We ran PET-OMAD-S (machine-learned potential) on ordered Ta$_{0.5}$Nb$_{0.5}$C (P$\bar{6}$m2, hexagonal) and found that its polycrystalline shear modulus in the Voigt-Reuss-Hill approximation is 160.1 GPa, its E$_{VRH}$ is 407.9 GPa, its elastic tensor component C$_{11}$ is 546.5 GPa, its elastic tensor component C$_{12}$ is 183.6 GPa, its elastic tensor component C$_{13}$ is 162.6 GPa and its elastic tensor component C$_{33}$ is 594.1 GPa. We ran DFT-PBE on cesium platinum carbide (Cs$_{2}$PtC$_{2}$) (P$\bar{3}$m1, trigonal) (uniaxial [0001] strain of +4.5%) (remark: doubtful) and found that its effective mass of electrons is 0.50 m_e. We ran PBE+D3(BJ) on ordered Mg$_{0.5}$Hg$_{0.5}$I$_{2}$ (P$\bar{4}$m2, tetragonal) ((001) plane strained biaxially by +1.5%) (remark: without LO-TO splitting) and found that its top zone-centre optical mode is 291 cm^-1. Experimentally, NbP (I41md) has a C44 of 109 GPa (tetragonal non-centrosymmetric, single crystal, 77 K, ultrasound pulse-echo). We ran rev-vdW-DF2 on NbP (I41md) and found that its elastic tensor component C$_{44}$ is 104.2 GPa, its VRH Poisson's ratio is 0.257, its v$_{L}$ (polycrystal) is 7.234 km s⁻¹, its v$_{t}$ (polycrystal) is 4.135 km s⁻¹ and its θ$_{D}$ from the mean sound velocity is 543.1 K. When ordered InTe0.25Se0.25S0.5 (#156) is calculated with PET-MAD-S 1.6+D3(BJ) (machine-learned potential), the average volume per atom is 29.0 Å³/atom. When Pt6AgIn (P4/mmm) is calculated with DFT-PBEsol, the E$_{f}$ is -0.16 eV per atom. We ran DFT-r2SCAN on the Hf-Ti-Ga compound Hf$_{3}$Ti$_{2}$Ga$_{3}$ (P6$_{3}$/mcm, hexagonal) ((0001) plane strained biaxially by +1.6%) (remark: doubtful) and found that its average DOS within approximately ±0.4 eV of the Fermi level is 0.684 states/eV per atom and its spin polarization P close to the Fermi level is -10.66 %. We ran DFT-PBEsol on Ga$_{6}$P$_{4}$SbAs (Pm, monoclinic) ((001) biaxial strain, ε$_{∥}$ = -3.6%, ε$_{⊥}$ = 0) (remark: doubtful: the gap is so narrow that the bands may be inverted) and found that its effective mass of electrons is 0.26 m_e. When In$_{4}$Sb$_{3}$N (P$\bar{4}$3m, cubic) is calculated with DFT-PBEsol, the average volume per atom is 28.8 Å³/atom. We ran PBE0 on ScBAlN$_{3}$ (P3m1, trigonal) and found that its theoretical lowest direct band-gap energy E$_{dir}$ is 3.202 eV. In the lab, InS (Pnnm) shows a volume of 23.29 Å³/atom (diffraction). We ran DFT-r2SCAN on indium monosulfide (P6$_{3}$mc, hexagonal) and found that its average volume per atom is 27.7 Å³/atom. When BaSrNb2O6 (P4/mmm) is calculated with DFT-PBEsol, the average volume per atom is 13.2 Å³/atom.